Computed values

Crystal & Space group & System & Functional & Remark & Result & lab value \\
\hline
HgCdC4N4S4 & I-4 & +1.5% uniaxial strain along [100] & r²SCAN & without LO-TO splitting & highest zone-center phonon frequency 2201 cm⁻¹ & unstrained HgCdC4N4S4 (I-4): highest zone-centre phonon 2120 cm⁻¹ (FTIR absorption) \\
ordered Si$_{0.5}$Ge$_{0.5}$Cl$_2$ & #31 & +3% (100) biaxial strain, out-of-plane dimension fixed & HISS & - & theoretical smallest direct gap 3.289 eV & - \\
TiReSn$_2$S$_8$ (titanium rhenium tin sulfide) & #12 & - & r²SCAN & - & formation energy -0.67 eV per atom & - \\
Sc3Pd2Au & P4/mmm & on the lattice of Sc3Pd2Ni & PBEsol+DMFT & - & largest lasting moment of a d shell in the paramagnet 0.020 μB; largest instantaneous moment of a d shell 0.745 μB; mass enhancement of the quasiparticles 1.004 & - \\
ordered Si$_{0.5}$Ge$_{0.125}$Sn$_{0.375}$ & #25 & under 2 GPa pressure & HISS & without LO-TO splitting & highest zone-center phonon frequency 476 cm⁻¹ & - \\
BaLi$_4$As$_2$ (barium lithium arsenide) & #166 & - & GGA-PBEsol & - & bulk modulus 37 GPa & - \\
ordered TiPtGe$_{0.5}$Si$_{0.5}$ & #160 & - & WC & - & mean electron effective mass 0.55 electron masses & - \\
Mg3BeTe4 & P-43m & - & GGA-PBEsol & without LO-TO splitting & highest zone-center phonon frequency 408 cm⁻¹ & - \\